Simulation summary

At the PBE level, scheelite-type AgTcO4 (space group No. 88) shows a volume of 15 Å³/atom. As measured, AgTcO4 (I41/a) has a volume of 13.84 Å³/atom (100 K, diffraction).

At the r2SCAN level, CsCl-type LuAu (biaxially strained by +2% in the (001) plane) shows a volume of 22 Å³/atom. Experiment gives unstrained LuAu (Pm-3m) a volume of 21.35 Å³/atom (diffraction).

According to MACE-MPA-0 (machine-learned potential), B20 CoSi (space group P213) has a volume of 11 Å³/atom.

According to r2SCAN, iridium boride (Ir2B3) (space group No. 12) ([001] axis strained uniaxially by +1.5%) has a volume of 10 Å³/atom.

According to PET-OMat-S (machine-learned potential), FeGa3 intermetallic (space group No. 136) (biaxially strained by +1.2% in the (001) plane) has a volume of 16 Å³/atom. In the lab, unstrained FeGa3 (P42/mnm) shows a volume of 16.12 Å³/atom (diffraction).

According to MACE-MPA-0 (machine-learned potential), ordered Si0.5Ge0.5 (space group No. 25) has a volume of 22 Å³/atom.

According to PBEsol, AlF3 (space group Pm-3m) has a volume of 12 Å³/atom. When AlF3 (R-3c) is measured, the volume is 10.92 Å³/atom (diffraction).

According to LDA, Ge2In2Te5 (space group No. 164) has a volume of 28 Å³/atom.

According to r2SCAN, ordered Ta1.5Nb1.5Al2 (space group No. 38) has a volume of 17 Å³/atom.

At the MACE-MPA-0 (machine-learned potential) level, ordered Sn0.5Ge0.5Te (space group No. 8) shows a volume of 31 Å³/atom.

At the PBE level, GaBBi2 (space group No. 156) (biaxially strained by +1.6% in the (0001) plane) shows a volume of 28 Å³/atom.

At the PBE+D3(BJ) level, cinnabar-type HgSe shows a volume of 26 Å³/atom. Experiment gives HgSe (F-43m) a volume of 27.98 Å³/atom (diffraction).

According to PBE, MoCuAl (space group Imma) (at 12 GPa) has a volume of 14 Å³/atom.

At the PET-MAD-S 1.6 (machine-learned potential) level, GeSi2 (space group Cm) (-2% uniaxial strain along [100]) shows a volume of 21 Å³/atom.

According to MACE-MPA-0 (machine-learned potential), titanium molybdenum silicide (TiMoSi4) (space group No. 22) ([100] axis strained uniaxially by +1%) has a volume of 14 Å³/atom.

According to MACE-MPA-0 (machine-learned potential), DyAuGe (space group P63mc) has a volume of 21 Å³/atom. Experimentally, DyAuGe (P63mc) has a volume of 20.46 Å³/atom (diffraction).

At the SevenNet-l3i5 (machine-learned potential) level, barium strontium niobium oxide (BaSrNb2O6) (space group No. 123) shows a volume of 14 Å³/atom.

At the PBEsol level, cubic V4GaS8 shows a volume of 17 Å³/atom. In the lab, it shows a volume of 17.34 Å³/atom (diffraction).

According to SevenNet-0 (machine-learned potential), fcc Ca (space group Fm-3m) has a volume of 42 Å³/atom. In the lab, Ca (Fm-3m) shows a volume of 43.34 Å³/atom (diffraction).

At the PET-OMAD-S (machine-learned potential) level, Ge6SSe3Te2 (space group No. 6) shows a volume of 23 Å³/atom.

At the PBEsol level, SnSi3C4 (space group P-43m) (+1.6% uniaxial strain along [111]) shows a volume of 12 Å³/atom.

According to PBEsol, W3Re (space group P2/m) has a volume of 15 Å³/atom.

At the MACE-MPA-0 (machine-learned potential) level, TiSi (space group Cmmm) (-2.4% uniaxial strain along [001]) shows a volume of 14 Å³/atom.

According to SCAN, HfGeO4 (space group No. 115) has a volume of 10 Å³/atom. Measurements on HfGeO4 (I41/a) find a volume of 10.34 Å³/atom (diffraction).

According to PBE+D3(BJ), bismuth gallium tantalum selenide (BiGaTa2Se8) (space group No. 3) has a volume of 25 Å³/atom.

At the PET-OMat-S (machine-learned potential) level, ordered AlP0.5Sb0.5 (space group No. 8) shows a volume of 20 Å³/atom.

According to rigid-ion Morse (force field), ZrO2 (space group Pca21) (+2% biaxial strain in the (001) plane) has a volume of 12 Å³/atom. Experiment gives unstrained ZrO2 (Pca21) a volume of 11.28 Å³/atom (diffraction).

At the PBEsol level, Al3P2As (space group P3m1) shows a volume of 21 Å³/atom.

According to PBEsol, CSi9 (space group I-4) has a volume of 18 Å³/atom.

According to PBE, cobalt silver bromide (CoAgBr2) (space group No. 160) has a volume of 25 Å³/atom.

At the PBEsol level, Co3Pd (space group Imm2) (spins ferromagnetic) shows a volume of 12 Å³/atom.

According to PBE, MgZn4O5 (space group Cm) (-2.4% biaxial strain in the (100) plane) has a volume of 12 Å³/atom.